First-principles data

According to DFT (r2SCAN), SiO2 (space group Fd-3m) (-1% biaxial strain in the (110) plane) has a computed smallest direct gap of 5.972 eV. As measured, unstrained SiO2 (P42/mnm) has an optical gap of 8.75 eV (single crystal, 290 K, optical absorption threshold).

According to SCAN, MnP-type PdSi (space group Pnma) (+4.5% biaxial strain in the (010) plane) has a N(E) within ~0.2 eV of EF of 0.287 states/eV per atom.

At the SevenNet-0 (machine-learned potential) level, AlSb (space group P63/mmc) shows a relative energy vs. the wurtzite polymorph of 198.1 meV atom⁻¹.

At the MACE-MPA-0 (machine-learned potential) level, CuAu-ordered In0.5Ga0.5Sb (space group P-4m2) shows a polycrystalline shear modulus in the Voigt-Reuss-Hill approximation of 21.03 GPa, an aggregate Young's modulus Y (VRH) of 54.60 GPa, an elastic stiffness constant C11 of 78.93 GPa, an elastic stiffness constant C12 of 18.05 GPa, an elastic stiffness constant C13 of 37.15 GPa and an elastic stiffness constant C33 of 63.53 GPa.

At the hybrid DFT (HSE06) level, ZnMnNiO4 (space group Imma) shows a maximum site-projected spin moment of 2.691 Bohr magnetons.

According to GLLB-SC, Ga2AlN3 (space group P3m1) (at 6 GPa) has an average electron effective mass of 0.26 m_e.

According to rev-vdW-DF2, Ge4S2SeTe (space group Pm) has a formation energy per atom of -0.25 eV/atom.

At the DFT (r2SCAN) level, Ge2Si (space group I4/mmm) shows a formation energy per atom of 0.62 eV/atom.

At the revPBE+D3(BJ) level, ordered GaP0.75As0.25 (space group Cm) (+1.5% uniaxial strain along [010]) shows an orientationally averaged effective hole mass (harmonic average) of 0.191 m_e.

According to DFT (PBEsol), Sr3Mn2O5Br2 (space group I4/mmm) has a formation energy per atom of -2.34 eV/atom.

At the DFT (PBE) level, Ti2N2O (space group Cmc21) shows a computed smallest direct gap of 2.100 eV.

According to DFT (PBE), 15R-SiC (space group R3m) has a computed smallest direct gap of 3.281 eV. In experiments on SiC (3C, F-43m), the smallest direct gap is 6.0 eV (298 K).

According to AM05, NbMoN2 (space group P3m1) has a formation energy per atom of -1.02 eV/atom.

According to AM05, LiCaCu4 (space group Cmmm) (+1% biaxial strain in the (100) plane) has a volume of 15.4 Å³ per atom.

According to DFT (PBE), RuCoNi2 (space group F-43m) (remark: doubtful: it includes the strain energy of another functional's geometry) has a formation energy per atom of 0.24 eV/atom.

At the DFT (PBEsol) level, w-BN (space group P63mc) (+3% uniaxial strain along [0001], other dimensions held) shows a computed E_gap of 4.89 eV. When unstrained BN (hexagonal, P63/mmc) is measured, the band gap is 6.4 eV (approximate).

According to optB88-vdW, SnHfS2Te2 (space group Pm) has a N(E) within ~0.2 eV of EF of 0.315 states/eV per atom.

At the hybrid DFT (HSE06) level, Zr3VO8 (space group Pm-3m) (at 2 GPa) shows a maximum site-projected spin moment of 1.008 Bohr magnetons.

At the r2SCAN0 level, HfSiO4 (space group I41md) shows a computed smallest direct gap of 6.253 eV.

According to DFT (PBE), Ni (spins alternating (001) planes) has a volume of 10.8 Å³ per atom. Measurements on Ni (Fm-3m) find a volume of 10.94 Å³/atom (diffraction).

According to DFT (PBE), Ga2Al5P2As5 (space group R3m) has a formation energy per atom of -0.48 eV/atom.

According to PBE+D3(BJ), ZrPtSe4 (space group P2/m) (+1.5% uniaxial strain along [100]) has a unit cell dimension a of 5.978 Å, a cell length b of 3.748 Å, a length of lattice vector c of 6.014 Å, a density of 7.432 g cm⁻³, a mean nearest-neighbour distance of 2.584 Å and a minimum first-shell coordination distance d_min of Zr of 2.668 Å.

At the DFT (LDA) level, AgZr2 (space group I4/mmm) shows a volume of 20.0 Å³ per atom. Experimentally, it has a volume of 21.08 Å³/atom (diffraction).

At the DFT (PBEsol) level, MoN (space group P63/mmc) (+2.4% uniaxial strain along [0001]) shows a volume of 9.9 Å³ per atom. Experimentally, unstrained MoN (P63mc) has a volume of 10.01 Å³/atom (diffraction).